{"formula": "ordered Si₀.₅Ge₀.₂₅Sn₀.₂₅", "sg": "Cm", "xc": "r²SCAN", "lattice parameter along the a axis [Å]": 15.23, "b-axis lattice constant [Å]": 4.037, "lattice constant c [Å]": 9.712, "D_calc [g/cc]": 4.292, "mean nearest-neighbour distance [Å]": 2.441, "β angle of the conventional unit cell [deg]": 105.9}
{"formula": "SrIn₂P₂", "sg": "P6₃/mmc", "observed": "a = 4.095, c = 17.812 Å (hexagonal layered, single crystal, quoted from earlier crystal growth work)", "xc": "GGA-PBE", "lattice parameter along the a axis [Å]": 4.154, "lattice constant c [Å]": 18.04, "D_calc [g/cc]": 4.672, "mean nearest-neighbour distance [Å]": 2.745, "minimum interatomic distance [Å]": 2.658}
{"formula": "ordered W₀.₅Mo₀.₅N", "sg": "Imm2", "xc": "GGA-PBE", "lattice parameter along the a axis [Å]": 2.874, "b-axis lattice constant [Å]": 5.756, "lattice constant c [Å]": 4.977, "D_calc [g/cc]": 12.42, "mean nearest-neighbour distance [Å]": 2.174, "minimum interatomic distance [Å]": 2.173}
{"formula": "pyrite-type PtSb2", "sg": "Pa-3", "observed": "a = 6.428 Å", "xc": "GGA-PBEsol", "lattice parameter along the a axis [Å]": 6.460}
{"formula": "GaAl5As6", "sg": "Pmm2", "xc": "r²SCAN", "lattice parameter along the a axis [Å]": 4.016, "b-axis lattice constant [Å]": 12.05, "lattice constant c [Å]": 5.669}
{"formula": "hexagonal RhB", "case": "S(B) defect, 1 in every 16 substituted", "xc": "GGA-PBEsol", "lattice parameter along the a axis [Å]": 3.402, "lattice constant c [Å]": 4.077, "⟨d_NN⟩ (dopant site, 8-fold coordination) [Å]": 2.276, "relative change in mean atomic volume [%]": 2.552}
{"formula": "TaWMoS6", "sg": "Cm", "xc": "r2SCAN+D3(BJ)", "lattice parameter along the a axis [Å]": 16.80, "b-axis lattice constant [Å]": 3.233, "lattice constant c [Å]": 6.338, "D_calc [g/cc]": 6.599, "mean nearest-neighbour distance [Å]": 2.408, "β angle of the conventional unit cell [deg]": 107.2}
{"formula": "Sr₂RuSnO₆", "sg": "I4/m", "case": "vanadium substitutional on Ru, 1 in every 4 substituted", "xc": "GGA-PBEsol", "lattice parameter along the a axis [Å]": 5.570, "lattice constant c [Å]": 8.069, "⟨d_NN⟩ (dopant site, 6-fold coordination) [Å]": 1.912, "relative change in mean atomic volume [%]": -0.810}
{"formula": "ordered Sn₀.₂₅Si₀.₇₅C", "sg": "P4̄3m", "case": "Ga(Sn) defect, 1 in every 4 substituted", "xc": "GGA-PBEsol", "lattice parameter along the a axis [Å]": 4.499, "⟨d_NN⟩ (dopant site, 4-fold coordination) [Å]": 2.001, "relative change in mean atomic volume [%]": -1.608}
{"formula": "NbSb₂", "sg": "C2/m", "case": "W(Nb) defect, dopant: W, 16.7%", "xc": "GGA-PBE", "lattice parameter along the a axis [Å]": 10.32, "b-axis lattice constant [Å]": 3.672, "lattice constant c [Å]": 8.358, "⟨d_NN⟩ (dopant site, 9-fold coordination) [Å]": 2.922, "relative change in mean atomic volume [%]": -0.871}
{"formula": "ordered ScSbS₁.₅Te₁.₅", "sg": "Cm", "xc": "PBE+D3(BJ)", "lattice parameter along the a axis [Å]": 19.26, "b-axis lattice constant [Å]": 3.988, "lattice constant c [Å]": 6.899, "D_calc [g/cc]": 5.128, "mean nearest-neighbour distance [Å]": 2.688, "β angle of the conventional unit cell [deg]": 96.89}
{"formula": "Nb₃CN₂", "sg": "I4/mmm", "case": "Ta(Nb) defect (next to 1 C and 5 N), dopant: Ta, 16.7%", "xc": "GGA-PBEsol", "lattice parameter along the a axis [Å]": 3.114, "lattice constant c [Å]": 13.23, "⟨d_NN⟩ (dopant site, 6-fold coordination) [Å]": 2.192, "relative change in mean atomic volume [%]": 0.116}
{"formula": "TiTaSi₂", "sg": "Immm", "case": "Al(Si) defect, at a (010) biaxial strain of +1% (ordered structure's axes), site fraction 1/16", "xc": "GGA-PBE", "lattice parameter along the a axis [Å]": 3.607, "b-axis lattice constant [Å]": 4.504, "lattice constant c [Å]": 7.595, "⟨d_NN⟩ (dopant site, 12-fold coordination) [Å]": 2.797, "relative change in mean atomic volume [%]": 0.020}
{"formula": "AuIn₄", "sg": "Ccce", "xc": "GGA-PBE", "lattice parameter along the a axis [Å]": 6.415, "b-axis lattice constant [Å]": 12.37, "lattice constant c [Å]": 6.531, "D_calc [g/cc]": 8.412, "mean nearest-neighbour distance [Å]": 2.897, "minimum interatomic distance [Å]": 2.897}
{"formula": "MoSi2-type Ti₂Pd", "sg": "I4/mmm", "observed": "a = 3.09, c = 10.04 Å (C11b)", "xc": "GGA-PBE", "lattice parameter along the a axis [Å]": 3.120, "lattice constant c [Å]": 9.978, "D_calc [g/cc]": 6.912, "mean nearest-neighbour distance [Å]": 2.749, "minimum interatomic distance [Å]": 2.749}
{"formula": "ordered HgSe₀.₅Te₀.₅", "sg": "R3m", "case": "Ag(Hg) defect (next to 3 Se and 1 Te), 1 in every 14 substituted", "xc": "r²SCAN", "lattice parameter along the a axis [Å]": 4.488, "lattice constant c [Å]": 22.14, "⟨d_NN⟩ (dopant site, 4-fold coordination) [Å]": 2.691, "relative change in mean atomic volume [%]": -1.244}
{"formula": "rock-salt ScN", "sg": "Fm3̄m", "observed": "a = 4.5 Å (rock salt), density 4.21 g/cm³ (cubic, theoretical density)", "xc": "GGA-PBE", "lattice parameter along the a axis [Å]": 4.510, "D_calc [g/cc]": 4.269, "mean nearest-neighbour distance [Å]": 2.255, "mean interatomic distance between scandium and its 6 nearest neighbouring atoms [Å]": 2.255}
{"formula": "SnGeSi₄", "sg": "Cm", "xc": "GGA-PBEsol", "lattice parameter along the a axis [Å]": 13.22, "b-axis lattice constant [Å]": 3.996, "lattice constant c [Å]": 5.662, "D_calc [g/cc]": 3.726, "mean nearest-neighbour distance [Å]": 2.394, "β angle of the conventional unit cell [deg]": 115.2}
{"formula": "monoclinic CoGe", "observed": "a = 11.65, b = 3.807, c = 4.945 Å (on the paper's own axes), density 8.24 g/cm³ (Ni3Sn4 type, pycnometric)", "xc": "GGA-PBE", "lattice parameter along the a axis [Å]": 11.74, "b-axis lattice constant [Å]": 3.761, "lattice constant c [Å]": 4.932, "D_calc [g/cc]": 8.138, "mean nearest-neighbour distance [Å]": 2.400, "β angle of the conventional unit cell [deg]": 99.42}
{"formula": "GaP", "sg": "P3m1", "case": "Pb(Ga) defect, 1 in every 18 substituted", "xc": "GGA-PBEsol", "lattice parameter along the a axis [Å]": 3.867, "lattice constant c [Å]": 6.342, "⟨d_NN⟩ (dopant site, 4-fold coordination) [Å]": 2.631, "relative change in mean atomic volume [%]": 2.357}
{"formula": "HfWO₄", "sg": "Cmmm", "xc": "r²SCAN", "lattice parameter along the a axis [Å]": 6.762, "b-axis lattice constant [Å]": 6.932, "lattice constant c [Å]": 3.051}
{"formula": "Zr2NbN3", "sg": "P-3m1", "xc": "GGA-PBE", "lattice parameter along the a axis [Å]": 3.207, "lattice constant c [Å]": 7.851}
{"formula": "KNb4O5F", "sg": "P4/mmm", "case": "B substituting for O (4-fold site), 20% B", "xc": "r²SCAN", "lattice parameter along the a axis [Å]": 4.136, "lattice constant c [Å]": 8.723, "⟨d_NN⟩ (dopant site, 4-fold coordination) [Å]": 2.112, "relative change in mean atomic volume [%]": 2.889}
{"formula": "t-ZrO₂", "case": "Nb(Zr) defect, 1 in every 8 substituted", "xc": "r²SCAN", "lattice parameter along the a axis [Å]": 3.600, "lattice constant c [Å]": 5.197, "⟨d_NN⟩ (dopant site, 4-fold coordination) [Å]": 2.005, "relative change in mean atomic volume [%]": -0.728}